compound, symmetry, system, theory, remark, result, measured
La4GeP2Se, P2/m, "neutral O_i center, simulation box of 32 atoms", AM05, -, density of states within about 0.4 eV of the Fermi level 0.330 states/eV per atom, -
WTiIr2O8, Cmm2, -, LAK, -, density of states within about 0.4 eV of the Fermi level 0.042 states/eV per atom, -
Sr2Bi2O2Te3, C2/m, "(010) facet, t_film = 6.4 Å", HISS+SOC, doubtful: it includes the strain energy of another functional's geometry, surface energy 0.64 J/m², -
TiIr2Ga, I4/mmm, "neutral B_i center, simulation box of 32 atoms", DFT (PBEsol), -, density of states within about 0.4 eV of the Fermi level 0.303 states/eV per atom, -
Mg2HgZnS4, R3m, "Se_S center (next to 4 Mg), x_Se = 25%", hybrid DFT (HSE06), -, calculated widest gap near the Fermi level 2.055 eV; calculated gap between filled and empty levels 2.055 eV, -
Ag4SiO4, P42/n, "Sb substituting for Si, 1 in 4", hybrid DFT (HSE06), doubtful: it includes the strain energy of another functional's geometry, substitution energy 6.09 eV, -
NbW3Mo, Fmm2, "(010) facet, t_film = 9.0 Å", DFT (PBEsol), -, surface energy 3.28 J/m², -
Cr2TaNbF12, I4/mmm, -, hybrid DFT (HSE06), -, net moment 0.25 μB per atom, -
ordered Sr0.5Ca0.5Ga, Amm2, "(010) facet, t_film = 8.2 Å", hybrid DFT (HSE06), -, calculated band gap 0.00 eV, -
Au2Cu3, I4/mmm, "(101) surface, 9.0 Å film", AM05, -, density of states within about 0.2 eV of the Fermi level 0.281 states/eV per atom, -
LaRuSn3, I4mm, -, DFT (PBEsol), -, density of states within about 0.2 eV of the Fermi level 0.417 states/eV per atom; shear modulus (Hill average) 31.38 GPa; Young's modulus (Hill average) 84.01 GPa; elastic constant C11 141.8 GPa; elastic constant C12 51.04 GPa; elastic constant C13 66.36 GPa, -
BaSr2Mg, C2/m, "neutral C_i center, simulation box of 32 atoms", r2SCAN+SOC, -, density of states within about 0.4 eV of the Fermi level 1.084 states/eV per atom, -
Ta4Nb5Rh, P4/mmm, "(101) facet, t_film = 9.6 Å", r2SCAN+rVV10, -, calculated band gap 0.00 eV, -
InAl2C, P63/mmc, -, HISS, -, calculated band gap 0.00 eV, -
LaNbO4, I41/a, "Rh substituting for Nb, 1 in 8", N12, doubtful: it includes the strain energy of another functional's geometry, substitution energy 9.43 eV, -
YAlCO, P63mc, -, DFT (r2SCAN), -, volume 13.4 Å³ per atom, -
Mg2SiO4, P-3m1, "C substituting for O (site 1 of 2), 1 in 24", optB86b-vdW, doubtful, calculated widest gap near the Fermi level 2.102 eV, "undoped Mg2SiO4 (forsterite, Pnma): band gap = 8.7 eV (300 K, normal-incidence specular reflectance)"
MoIr7, Fm-3m, "Co_Ir center (next to 12 Ir), substituted fraction x = 1/28", MACE-MPA-0 (machine-learned potential), -, substitution energy 0.02 eV, -
Y3Cu4Zn2, C2/m, "(010) surface, 8.5 Å film", SevenNet-l3i5 (machine-learned potential), -, surface energy 0.88 J/m², -
ScNi2Ag, P4/mmm, "Hf substituting for Sc, 1 in 8", SOGGA, doubtful: it includes the strain energy of another functional's geometry, substitution energy 0.40 eV, -
HfZr4TiN6, P3m1, -, r2SCAN+rVV10, -, density of states within about 0.4 eV of the Fermi level 0.330 states/eV per atom, -
FePdSb4, P21/c, "(001) facet, t_film = 6.4 Å", hybrid DFT (HSE06), -, calculated band gap 0.00 eV, -
InGaN2, Pmc21, -, HSE12, -, calculated band gap 2.01 eV, "In0.5Ga0.5N (alloy, wurtzite, P63mc): band gap = 1.75 eV (film, 295 K, optical absorption)"
HoCd2, P6/mmm, -, DFT (r2SCAN), doubtful: it includes the strain energy of another functional's geometry, energy of formation -0.44 eV per atom, -
In3AlAs2Sb2, Pmm2, "neutral Al vacancy, 32-atom cell, from the pure elements", hybrid DFT (HSE06), doubtful: it includes the strain energy of another functional's geometry, defect formation energy 3.56 eV, -
BaNb6ZnO9, Pmm2, middle pair, PET-OMAD-S (machine-learned potential), -, interaction energy of the pair (negative for attraction) 0.141 eV, -
Te2Se, R3m, "sheet, 1 layer", DFT (LDA), -, cleavage energy 0.30 J/m², -
Ti2NbRu6Al3, P-3m1, "(10-10) facet, t_film = 7.4 Å", r2SCAN+SOC, -, work function 4.13 eV, -
Pb4SSe2Te, P4/mmm, -, hybrid DFT (HSE06), -, lattice constant a 4.404 Å; lattice constant c 12.42 Å; density 7.902 g/cm³; mean distance to the nearest neighbour 3.030 Å; shortest distance between two atoms 2.947 Å, -
AgCdAlTe3, Cm, "(010) facet, t_film = 6.6 Å", DFT (r2SCAN), -, electron affinity 4.07 eV, -
Ir3Co4, P-1, "(001) facet, t_film = 11.6 Å", DFT (r2SCAN), doubtful, work function 4.88 eV, -
La5InTe4, I4/m, "S substituting for Te, 1 in 16", hybrid DFT (HSE06), doubtful: it includes the strain energy of another functional's geometry, substitution energy -0.60 eV, -